- rock-salt RbBr (space group Fm-3m): G0W0 from r2SCAN computed electronic energy gap Eg in the G0W0 approximation 7.40 eV; vs expt.: band gap 7.4 eV (rocksalt)
- perite PbBiO2Cl: G0W0 from r2SCAN computed electronic energy gap Eg in the G0W0 approximation 3.41 eV; vs expt.: optical gap 2.45 eV (at an unstated temperature, by diffuse reflectance, on a powder)
- Cl1 F1 Rb1 (space group I4/mmm): G0W0 from r2SCAN computed electronic energy gap Eg in the G0W0 approximation 6.47 eV
- Be2SnSiAs4 (space group I-4): G0W0 from r2SCAN computed electronic energy gap Eg in the G0W0 approximation 1.52 eV